First-principles data

Crystal  Symmetry  lab value  Functional  Cell volume per atom [Å³ per atom]
Nb3VCN2  Immm  -  vdW-DF2  12.3
CO2  R-3c  CO2 (Pa-3): volume = 14.82 Å³/atom (150 K, diffraction)  rVV10  14.0
Li4ZrS4  I-42m  -  r²SCAN  22.1
MgLaAgGe2 (magnesium lanthanum silver germanide)  F222  -  r2SCAN+SOC  21.5
NbVInC  P-3m1  -  r2SCAN+D3(BJ)  14.4
intermetallic TaNb2  P4/mmm  -  r2SCAN+SOC  18.0
intermetallic BaMg2Au2  I4/mmm  -  r2SCAN+SOC  25.0
intermetallic Ca2Pt2Sn  Immm  -  r²SCAN  22.6
CdSb2 (cadmium antimonide)  Pna21  -  PBEsol  35.0
ScAl3N4 (scandium aluminum nitride)  P3m1  -  PBEsol  11.3
LaOH  R-3m  -  MS0  15.6
Na2ScInBr6 (sodium scandium indium bromide)  R3  -  PBEsol  30.9
In3GaSbPAs2  Cm  -  PET-MAD-S 1.6 (machine-learned potential)  27.8
intermetallic LaAgPt2In2  Cccm  -  PET-OMAD-S (machine-learned potential)  20.9
Mg3InN (magnesium indium nitride)  Pm-3m  -  r²SCAN  16.5
AlP (aluminum phosphide)  P42/mnm  -  LDA  21.0